Computed values

Crystal & Symmetry & observed & Theory & Remark & Result \\
\hline
La$_{2}$AlLuO$_{6}$ & Pm & - & SevenNet-0 (machine-learned potential) & - & Hill shear modulus 34.93 GPa; aggregate Young's modulus Y (VRH) 87.80 GPa \\
L12 CoNi$_{3}$ & - & - & SevenNet-l3i5 (machine-learned potential) & - & Hill shear modulus 103.2 GPa; aggregate Young's modulus Y (VRH) 270.7 GPa; elastic stiffness c11 321.6 GPa; elastic stiffness c12 198.5 GPa; elastic stiffness c44 145.8 GPa; polycrystalline Poisson's ratio ν (Hill average) 0.312 \\
SnTeO$_{4}$ & Cmmm & - & MACE-MPA-0+D3(BJ) (machine-learned potential) & - & Hill shear modulus 57.46 GPa; aggregate Young's modulus Y (VRH) 155.3 GPa; polycrystalline Poisson's ratio ν (Hill average) 0.352; longitudinal wave velocity of the polycrystalline aggregate 6.296 km/s; S-wave velocity of the polycrystalline material 3.011 km/s; elastic Debye temperature θ$_{D}$ 422.9 K \\
ordered GaAs$_{0.5}$Sb$_{0.5}$ & P3m1 & - & PBEsol & - & Hill shear modulus 34.87 GPa; aggregate Young's modulus Y (VRH) 87.24 GPa; elastic stiffness c11 110.5 GPa; elastic stiffness c12 35.16 GPa; elastic stiffness c13 28.52 GPa; elastic stiffness c33 120.0 GPa \\
CoZnO$_{2}$ & P-4m2 & - & MACE-MPA-0 (machine-learned potential) & - & Hill shear modulus 46.87 GPa; aggregate Young's modulus Y (VRH) 126.1 GPa \\
CsBa$_{2}$PCl$_{2}$ & P-6m2 & - & LDA & - & Hill shear modulus 13.41 GPa; aggregate Young's modulus Y (VRH) 34.97 GPa; elastic stiffness c11 46.42 GPa; elastic stiffness c12 25.02 GPa; elastic stiffness c13 18.42 GPa \\
Al3P2As & Imm2 & - & GFN1-xTB (tight binding) & - & Hill shear modulus 35.42 GPa; aggregate Young's modulus Y (VRH) 90.81 GPa \\
InGaAl4N6 & Cm & - & PET-MAD-S 1.6 (machine-learned potential) & - & Hill shear modulus 109.8 GPa; aggregate Young's modulus Y (VRH) 276.0 GPa; polycrystalline Poisson's ratio ν (Hill average) 0.257; estimated Vickers hardness (empirical correlation) 16.57 GPa; longitudinal wave velocity of the polycrystalline aggregate 8.561 km/s; S-wave velocity of the polycrystalline material 4.894 km/s \\
HfNbCN & P4/mmm & - & PET-MAD-S 1.6 (machine-learned potential) & - & Hill shear modulus 148.4 GPa; aggregate Young's modulus Y (VRH) 371.6 GPa; elastic stiffness c11 458.8 GPa; elastic stiffness c12 215.8 GPa; elastic stiffness c13 91.60 GPa; elastic stiffness c33 529.7 GPa \\
B1 gallium(III) nitride & - & GaN (P63mc): shear modulus 123 GPa (isotropic average of measured elastic constants), Young's modulus 295 GPa (nanoindentation), Poisson's ratio 0.18 (single crystal, 298 K), longitudinal speed of sound 7.799 km/s (single crystal, average of measured single-crystal elastic constants), transverse speed of sound 4.444 km/s (single crystal, average of measured single-crystal elastic constants) & PET-OMAD-S (machine-learned potential) & - & Hill shear modulus 154.5 GPa; aggregate Young's modulus Y (VRH) 383.5 GPa; total energy per atom referenced to the wurtzite (B4) structure 430.0 meV per atom; polycrystalline Poisson's ratio ν (Hill average) 0.241; longitudinal wave velocity of the polycrystalline aggregate 7.827 km/s; S-wave velocity of the polycrystalline material 4.574 km/s \\
ordered Mg$_{0.75}$Zn$_{0.25}$O & P4/mmm & - & optB86b-vdW & - & Hill shear modulus 110.7 GPa; aggregate Young's modulus Y (VRH) 271.1 GPa; energy difference ΔE with respect to the Cmmm phase 1.41 meV per atom \\
NaLiTa2O6 & R3 & - & SevenNet-l3i5 (machine-learned potential) & - & Hill shear modulus 65.09 GPa; aggregate Young's modulus Y (VRH) 161.6 GPa; elastic stiffness c11 194.2 GPa; elastic stiffness c12 45.74 GPa; elastic stiffness c13 63.35 GPa; elastic stiffness c33 204.0 GPa \\
diamond cubic silicon & - & shear modulus 65.97 GPa (298 K, quasi-isotropic), Young's modulus 162 GPa, C11 165.7 GPa (single crystal, 293 K, ultrasonic), C12 63.9 GPa (diamond cubic, single crystal, 300 K, picosecond acoustics phonon imaging), C44 79.6 GPa (cubic, single crystal, 298 K) & PBE & - & Hill shear modulus 62.67 GPa; aggregate Young's modulus Y (VRH) 152.2 GPa; elastic stiffness c11 153.1 GPa; elastic stiffness c12 56.78 GPa; elastic stiffness c44 74.74 GPa \\
rock-salt LaAs & Fm-3m & - & PBEsol & - & Hill shear modulus 42.39 GPa; aggregate Young's modulus Y (VRH) 106.2 GPa; elastic stiffness c11 170.1 GPa; elastic stiffness c12 22.34 GPa; elastic stiffness c44 28.71 GPa \\
Rb4AgFeF8 & C2/m & - & SevenNet-l3i5 (machine-learned potential) & not the ground state & Hill shear modulus 12.05 GPa; aggregate Young's modulus Y (VRH) 31.42 GPa \\
cubic lead titanium oxide & Pm-3m & C11 234 GPa (cubic paraelectric, 783 K), C44 62 GPa (cubic paraelectric, 783 K); PbTiO3 (P4mm): Young's modulus 81 GPa (298 K) & PBEsol & - & Hill shear modulus 99.04 GPa; aggregate Young's modulus Y (VRH) 253.2 GPa; elastic stiffness c11 318.7 GPa; elastic stiffness c12 126.0 GPa; elastic stiffness c44 100.9 GPa \\